Simulation summary

Within MACE-MPA-0 (machine-learned potential), Zn2Hg2S2TeSe in Pm is found to have a volume per atom of 26.8 Å³/atom.
the (001) diamond-cubic Ge surface in Fd-3m (film thickness: 7.1 Å, termination: H) was studied in r²SCAN+rVV10, where its calculated band gap Eg equals 1.83 eV.
Within MACE-MPA-0 (machine-learned potential), the neutral point defect V_Al (site 2 of 2) in Al2B3N5 in R3m (40-atom supercell, referenced to the pure elements) is found to have an energy of formation of 5.55 eV.
Within HSE06@PBE, the (11-20) AlBNP surface in P3m1 (4.8 Å slab) is found to have an electron affinity (EA) of 3.63 eV.
In experiments on bulk Zn2NCl (Pna21), the band gap is 3.21 eV. Within PBE+D3(BJ), a 2D form of Zn2NCl in P3m1 (number of layers: 4) is found to have a calculated band gap Eg of 0.00 eV.
As measured, MnCo2Ge (Fm-3m) has an ordered moment of 3.25 μB (for Mn, XMCD). Within DFT-PBE, L21 MnCo2Ge is found to have an electronic density of states near the Fermi level (within about 0.4 eV) of 0.387 states/eV per atom, a spin polarization P close to the Fermi level of 69.73 % and a highest spin magnetic moment among all atomic sites of 3.053 μ_B.
Within DFT-PBEsol, the (100) Cu3Ti-type Cu3Sn surface (8.5 Å slab) is found to have an electronic density of states near the Fermi level (within about 0.2 eV) of 0.269 states/eV per atom.
Within DFT-r2SCAN, the (0001) Fe3Ni2 surface in R-3m (8.1 Å slab) is found to have a work function of 3.65 eV.
Within DFT (LDA), a 2D form of SnPtSe2S2 (remark: doubtful: it includes the strain energy of another functional's geometry) is found to have a formation energy from the elements of -0.41 eV per atom.
Within DFT (LDA), MgZn2O3 in Cm (remark: doubtful: it includes the strain energy of another functional's geometry) is found to have a formation energy from the elements of -2.12 eV per atom.
the (100) Ca3Hg2 surface in P4/mbm (16.7 Å slab) was studied in DFT-PBEsol, where its work function equals 3.05 eV.
Al3In2BN6 in P1 was studied in DFT-PBEsol, where its average electronic part of the relative permittivity equals 5.834 and its polarization-averaged long-wavelength refractive index equals 2.415.
Within DFT (LDA), the (001) PbGeO3 surface in C2/m (20.1 Å slab) is found to have a calculated lowest direct bandgap of 1.124 eV.
Within DFT-PBEsol, the neutral point defect V_B in AlBN2 in P-4m2 (64-atom supercell) is found to have a total spin magnetic moment of the cell of 3 μ_B and a highest spin magnetic moment among all atomic sites of 0.354 μ_B.
A sheet of SnGeSe4 was studied in DFT-HSE06, where its calculated band gap Eg equals 0.90 eV.
The point defect Hg_Ga (site 3 of 3) in ordered Ga1.5Al0.5O3 in R3 (1-in-12 replacement) was studied in DFT (LDA), where its total spin magnetic moment of the cell equals 1 μ_B and its highest spin magnetic moment among all atomic sites equals 0.138 μ_B.
ordered Mg0.5Zn0.5Se in R3m was studied in PET-OMAD-S+D3(BJ) (machine-learned potential), where its formation energy from the elements equals -0.87 eV per atom.
The neutral point defect Bi_Cu in Cu2SnBi in P-6m2 (32-atom supercell) was studied in DFT-PBE, where its electronic density of states near the Fermi level (within about 0.4 eV) equals 0.335 states/eV per atom.
Within PBE+D3, the (110) rock-salt LiCl surface in Fm-3m (16.1 Å slab) (remark: doubtful: it includes the strain energy of another functional's geometry) is found to have a surface formation energy of 0.61 J/m2.
Within DFT-PBEsol, the (110) CsCl-type LiAg surface in Pm-3m (17.6 Å slab) is found to have a work function of 3.51 eV.
The (010) surface of Co2AsSb in Cm (11.0 Å film) was studied in SevenNet-0 (machine-learned potential), where its surface formation energy equals 0.92 J/m2.
A neutral H interstitial in MoVS2Te2 in P3m1 (24-atom cell, from the pure elements) was studied in PET-OMat-S (machine-learned potential) (remark: doubtful: it includes the strain energy of another functional's geometry), where its energy of formation equals -0.10 eV.
Within DFT-PBEsol, ordered Sn0.125Si0.375Ge0.5 in R3m is found to have an a-axis length of 4.012 Å and a c of 39.52 Å.
The (11-20) surface of AlB2-type TiB2 in P6/mmm (9.1 Å film) was studied in DFT-PBEsol, where its electronic density of states near the Fermi level (within about 0.2 eV) equals 0.458 states/eV per atom.
CuGaSSe in Cc was studied in SevenNet-l3i5 (machine-learned potential), where its volume per atom equals 20.8 Å³/atom.
When Te (P3121) is measured, the vacancy formation energy is 0.8 eV (single crystal, approximate, from quenched-in acceptor concentration attributed to vacancies, quenching). The neutral point defect V_Te in trigonal Te in P3121 (27-atom supercell, referenced to the pure elements) was studied in DFT-PBE (remark: doubtful: it includes the strain energy of another functional's geometry), where its energy of formation equals 0.30 eV.
La8O4SeS7 in P1 was studied in DFT-PBEsol, where its formation energy from the elements equals -2.72 eV per atom.
Bi2Sb2Se3S3 in Cm was studied in DFT-HSE06, where its calculated band gap Eg equals 0.45 eV.
The neutral point defect B_i in w-BN in P63mc (48-atom supercell) was studied in DFT-PBE (remark: doubtful: the cell isn't fully relaxed), where its total spin magnetic moment of the cell equals 1 μ_B and its highest spin magnetic moment among all atomic sites equals 0.364 μ_B.
The (001) surface of Ti2VC3 in Immm (18.0 Å film) was studied in DFT (LDA), where its work function equals 3.51 eV.
Within DFT-PBEsol, Y3ScIn2N6 in Pmmm is found to have an orientationally averaged effective hole mass (harmonic average) of 0.259 m0, a Hill shear modulus of 115.7 GPa, a VRH Young's modulus of 283.9 GPa, a highest Γ-point phonon frequency of the simulation cell of 582.2 cm⁻¹, a mixing enthalpy with respect to Pmmm Sc2InN3 and Pmmm Y2InN3 of 24.56 meV/atom and a Poisson's ratio (Voigt–Reuss–Hill average) of 0.227.
Within DFT-PBE, the point defect O_N (site 2 of 4) in Mg2GeSiN4 in Pc (1-in-16 replacement) is found to have an a-axis length of 5.146 Å, a cell parameter along the b axis of 6.604 Å, a c of 5.469 Å, an average distance from the dopant site to its 4 nearest neighbors of 2.042 Å and a relative change in volume per atom of 1.357 %.